Simulation summary

GGA-PBE gives Hf₂CaBaO₆ (I-42m, No. 121) an atomic volume of 14.0 Å³ per atom.
SevenNet-l3i5 (machine-learned potential) gives GaFe₃Zr₂ (P6₃/mmc, No. 194) ((10-10)-plane biaxial strain: +2.4%) a strain energy of 10.37 meV/atom and a mean biaxial stress (tension positive) of 4.487 GPa.
PET-OMat-S (machine-learned potential) gives NbScCS (R3m, No. 160) an atomic volume of 14.4 Å³ per atom.
PET-OMat-S (machine-learned potential) gives AlSb (F-43m) an atomic volume of 30.2 Å³ per atom. As measured, it has a volume of 28.86 Å³/atom (diffraction).
rev-vdW-DF2 gives PdSeS (Pca21) (remark: without LO-TO splitting) a highest Γ-point phonon frequency of 354 cm-1.
r²SCAN gives ordered MoSe₁.₅Te₀.₅ (P3m1, No. 156) (+2.4% equibiaxial strain in (0001), other strain components zero) (remark: doubtful: the gap is so narrow that the bands may be crossed or inverted) a calculated minimum direct energy gap of 0.580 eV. When MoSe1.5Te0.5 (alloy, P63/mmc) is measured, the optical gap is 1.42 eV (1 layer, photoluminescence peak).
PBEsol+D3(BJ) gives Al₃NSb₂ (P3m1, No. 156) ((0001)-plane biaxial strain: -1.2%) (remark: doubtful: it includes the strain energy of another functional's geometry) a strain energy of -7.344 meV/atom.
LDA predicts that ordered SnS₀.₅Se₀.₅ (R-3m, No. 166) ((10-10)-plane biaxial strain: -2%) has a lowest zone-center optical phonon frequency (negative if imaginary) of -37.16 cm-1.
SevenNet-0 (machine-learned potential) gives LuYO₃ (R-3c, No. 167) a lowest zone-center optical phonon frequency (negative if imaginary) of -197.2 cm-1.
SCAN gives BiScBa₂O₆ (P4/mmm, No. 123) a calculated VBM–CBM gap of 0.00 eV.
WC gives MgSiSb₂ (R-3m, No. 166) (remark: doubtful: it includes the strain energy of another functional's geometry) a total-energy difference E − E_Pna21 of 43.67 meV/atom.
GGA-PBE gives SrGeTi₂O₆ (P4mm, No. 99) a harmonic mean of the directional hole effective masses of 0.654 m0.
GGA-PBE gives Mg2SSe (P3m1) a lowest zone-center optical phonon frequency (negative if imaginary) of 73.84 cm-1 and a mean electronic dielectric constant ε_∞ of 4.338.
GGA-PBEsol gives GaAlSc₄N₆ (P4/nmm, No. 129) ((100)-plane biaxial strain: +0.75%) a strain energy of 1.703 meV/atom and a mean biaxial stress (tension positive) of 3.623 GPa.
PBE+D3 predicts that LiNa₂ClBr₂ (P3m1, No. 156) ((0001)-plane biaxial strain: -1%) has a calculated VBM–CBM gap of 4.28 eV.
LDA gives NiPS3 (C2/m) (-0.5% biaxial strain in the (001) plane) (remark: doubtful: the gap is so narrow that the bands may be inverted) a harmonic mean of the directional hole effective masses of 0.674 m0.